First-principles data

tetragonal Se3W (P-42_1m, no. 113) ((001)-plane biaxial strain: -0.8%) was studied in HSE, where its calculated bandgap energy equals 0.71 eV.
Fe2NiSi (F-43m) was studied in GGA-PBE, where its density of states N(E) averaged over approximately EF ± 0.2 eV equals 0.955 states/eV per atom, its Fermi-surface average of vF equals 2.847 10⁵ m/s, its near-EF spin polarization equals -49.13 % and its maximum local spin moment equals 2.467 μB.
tetragonal As3RbZn4 (P4/mmm, no. 123) (uniaxial strain ∥ [110]: -0.8%) was studied in GGA-PBEsol, where its cell parameter a equals 4.123 Å, its unit cell dimension c equals 10.23 Å, its density equals 5.463 g/cm^3, its mean nearest-neighbour distance equals 2.639 Å, its minimum distance from Zn to its nearest neighbors equals 2.485 Å and its maximum first-shell bond length around zinc equals 3.230 Å. As measured, unstrained As3RbZn4 (P4/mmm) has a = 4.171, c = 10.355 Å (200 K, diffraction).
Within PET-OMat-S (machine-learned potential), rhombohedral AlRu (R-3m, no. 166) is found to have a heat of formation of -0.35 eV per atom. Experiment gives AlRu (Pm-3m) a formation enthalpy of -120 kJ/mol, or -0.64 eV/atom.
hexagonal GaInO5Zn2 (P6_3/mmc, no. 194) ((0001)-plane biaxial strain: +3%) was studied in GGA-PBE, where its calculated direct band gap equals 1.187 eV. Experimentally, unstrained GaInO5Zn2 (P63/mmc) has a band gap of 3.16 eV (powder, diffuse reflectance).
beta-GaNi was studied in GGA-PBE, where its ν_VRH equals 0.375.
A two-dimensional (2D) nanosheet of SiTeTi was studied in r²SCAN, where its vacuum work function equals 4.88 eV.
Within GGA-PBE, rhombohedral Sb (R-3m) (+1.2% uniaxial strain along [0001]) is found to have a calculated bandgap energy of 0.00 eV. In experiments on unstrained Sb (amorphous), the band gap is 0.1 eV.